First-principles data

* Cs2O12Te3Ti (R-3m, no. 166): r²SCAN heat of formation -1.72 eV/atom
* HSbSrZn (P3m1, no. 156): r²SCAN heat of formation -0.75 eV/atom
* BiCdIO2 (P4mm, no. 99): r2SCAN+D4 heat of formation -1.17 eV/atom
* CuGa2N4P (I-4, no. 82): r2SCANh heat of formation -0.46 eV/atom
* Sr2BeP2 (P21/c): r2SCAN+rVV10 heat of formation -1.06 eV/atom
* Cs2Mn3S4 (Ibam, no. 72): r²SCAN heat of formation -1.33 eV/atom
* tetragonal FLaO: r2SCAN0 heat of formation -4.26 eV/atom; vs experiment: FLaO (R-3m): formation enthalpy = -1211 kJ/mol (powder, 298 K, oxide melt drop solution calorimetry)
* BeCo2Ge2 (Pnma, no. 62): r²SCAN heat of formation -0.07 eV/atom
* Li2O3Si (Cmc21, no. 36): r2SCAN+rVV10 heat of formation -2.77 eV/atom; vs experiment: formation enthalpy = -1648.5 kJ/mol, or -2.8476 eV/atom (298 K)
* MnCr3S5Br (Cm): r²SCAN heat of formation -1.03 eV/atom
* KSr3SnCl3 (Pm-3m): HSEsol heat of formation -1.76 eV/atom
* La3S3Sn (C2, no. 5): r2SCAN+rVV10 heat of formation -2.05 eV/atom
* HgLi (Fd-3m, no. 227): r²SCAN heat of formation -0.33 eV/atom; vs experiment: HgLi (Pm-3m): formation enthalpy = -0.451 eV/atom
* F4MnNi (I41md, no. 109): r²SCAN heat of formation -2.57 eV/atom
* K4PtSe4Te (Pmmm, no. 47): r2SCAN+rVV10 heat of formation -0.98 eV/atom
* KO4SrTa (P1, no. 1): HSE heat of formation -2.76 eV/atom
* Bi2Ge2Se5 (P-3m1, no. 164): r2SCAN+D4 heat of formation -0.30 eV/atom
* IrMgSb (F-43m, no. 216): r²SCAN heat of formation -0.45 eV/atom
* RbPF6 (Cmc21): r²SCAN heat of formation -3.02 eV/atom
* Co3GeMn2 (Immm, no. 71): r²SCAN heat of formation -0.23 eV/atom
* Co9H2Ni (R-3m, no. 166): r²SCAN heat of formation 0.03 eV/atom
* BeHfOs (P-62m, no. 189): r²SCAN heat of formation -0.56 eV/atom
* KNbSe3 (Cmc21, no. 36): HSE heat of formation -1.04 eV/atom
* Cl3NbTe (P-1, no. 2): r2SCAN+rVV10 heat of formation -1.26 eV/atom